{"formula": "rhombohedral AsLa3O6", "sg": "#148", "xc": "DFT-PBEsol", "mean electronic relative permittivity": 5.225, "long-wavelength refractive index (mean over directions)": 2.286, "birefringence (extraordinary less ordinary index)": -0.095}
{"formula": "YIr2Ga2", "sg": "I4/mmm", "xc": "DFT-PBEsol", "formation energy [eV per atom]": -0.69}
{"formula": "InGaAl2SbAs3", "sg": "Cm", "xc": "DFT (LDA)", "volume [Å³ per atom]": 25.3}
{"formula": "tetragonal AgCl4Ga", "sg": "#82", "xc": "DFT-HSE06", "remark": "doubtful: two programs disagree under PBEsol", "lattice constant a [Å]": 6.082}
{"formula": "TiZr2MoN4", "sg": "P3m1", "case": "on the lattice of TiNb2MoN4", "xc": "DFT-PBEsol", "density of states within about 0.2 eV of the Fermi level [states/eV per atom]": 0.658, "spin polarisation near the Fermi level [%]": 3.24, "largest spin moment on one atom [μB]": 0.166}
{"formula": "rhombohedral Ba2BrP", "sg": "#166", "xc": "DFT-r2SCAN", "calculated smallest direct gap [eV]": 1.510}
{"formula": "3R-CuO2Sc", "xc": "DFT-HSE06", "remark": "doubtful: the cell isn't fully relaxed", "volume [Å³ per atom]": 13.0, "lab value": "volume = 12.75 Å³/atom (diffraction)"}
{"formula": "tetragonal Au2LaZn2", "sg": "#139", "case": "+0.5% uniaxial strain along [001]", "xc": "DFT-HSE06", "density of states within about 0.2 eV of the Fermi level [states/eV per atom]": 0.487}